Calculated properties

When orthorhombic TiNiAl in Amm2, orthorhombic (under uniaxial strain of +3% in the [010] direction) is calculated with PET-OMat-S (machine-learned potential), the energy relative to the unstrained cell is 7.584 meV/atom and the uniaxial stress, positive in tension is 5.612 GPa.
When tetragonal SrFe2P2 in I4/mmm, tetragonal is calculated with PBE, the density of states within about 0.2 eV of the Fermi level is 0.526 states/eV per atom.
We ran GFN1-xTB (tight binding) on Ga2AlPAs2 in I-4m2 and found that its volume is 22.7 Å³/atom.
When rock salt MgS in Fm-3m, cubic is calculated with r2SCAN, the mean electronic relative permittivity is 4.898, the long-wavelength refractive index (mean over directions) is 2.213 and the birefringence (extraordinary less ordinary index) is 0.000. Experimentally, it has an electronic permittivity of 5.11 (rock-salt) and a refractive index of 2.271 (B1, at 589 nm).
We ran LDA+U on stannite Cu2ZnSnS4 and found that its volume is 18.7 Å³/atom. As measured, Cu2ZnSnS4 (I-4) has a volume of 20.02 Å³/atom (293 K, diffraction).
We ran r2SCAN on cubic VCo2Al in Fm-3m, cubic and found that its magnetic moment is 0.50 μB/atom. Experimentally, it has a saturation moment per atom of 0.46 μB (L2_1).
When A-site-ordered spinel CuGaCr4S8 is calculated with HSE06, the largest spin moment on one atom is 3.057 μB. In experiments on CuGaCr4S8 (F-43m), the ordered moment is 2.47 μB (for Cr, 2 K, powder neutron diffraction).
When AlBCS in P3m1 is calculated with rVV10, the formation energy is 0.10 eV/atom.
We ran PBEsol on tetragonal BaSrHf2O6 in P4/mmm, tetragonal ((100)-plane biaxial strain: +2%, cell clamped out of plane) and found that its mean distance to the nearest neighbour is 2.252 Å, its shortest distance from Ba to its first shell of neighbours is 2.946 Å and its longest distance from Ba to its first shell of neighbours is 3.010 Å.
We ran PBEsol on trigonal InAl5N6 in P3m1, trigonal (same cell size and shape as InGa5N6) and found that its electron effective mass is 0.29 m_e.
We ran HSE06@PBE on rhombohedral Al2InGaO6 in R3, rhombohedral (at p = 6 GPa) and found that its calculated smallest direct gap is 5.379 eV.
We ran PBE on TaNbCN in Pmm2 (+2% uniaxial strain along [010], other dimensions held) and found that its density of states within about 0.2 eV of the Fermi level is 0.551 states/eV per atom, its energy relative to the unstrained cell is 10.51 meV/atom and its uniaxial stress, positive in tension is 14.81 GPa.